Crystal  Space group  Theory  Result  measured
orthorhombic Gd<sub>4</sub>BiO<sub>4</sub>Cl  Cmmm  HSE  calculated least direct gap 2.39 eV  -
BaMnAsF  P4/nmm  r²SCAN+rVV10  largest atomic moment 3.99 μB; magnetisation 0.00 T; lead of parallel spins over the best other order -437 meV per magnetic atom  ordered moment 3.65 μB (tetragonal ZrCuSiAs-type, for Mn, 4 K, neutron powder diffraction)
trigonal GdAl<sub>2</sub>Si<sub>2</sub>C<sub>4</sub>  P-3m1  r²SCAN  density 5.01 g/cm³; energy above competing phases 149 meV/atom; cohesive energy 5.89 eV/atom; states at Fermi level 0.10 per eV per atom  -
tetragonal magnesium ruthenium arsenide MgRuAs  P4/nmm  r²SCAN  density 6.53 g/cm³; energy above competing phases 56 meV/atom; cohesive energy 4.09 eV/atom; states at Fermi level 0.64 per eV per atom  -